[HSE06+D3(BJ)] MgSc₂S₄ (magnesium scandium sulfide) (#166): calculated bandgap energy = 2.7 eV [measured: MgSc2S4 (Fd-3m): band gap 3.0 eV (powder, 300 K, optical)]
[HSE] AuHf₃N (#221), -1% (110) biaxial strain: calculated bandgap energy = 0.0 eV
[PET-OMat-S (machine-learned potential)] SnAg₈ (#139): cell volume per atom = 19 Å^3/atom
[HSE] CaCuO2 (Cmmm), +3% biaxial strain in the (010) plane: cell volume per atom = 12 Å^3/atom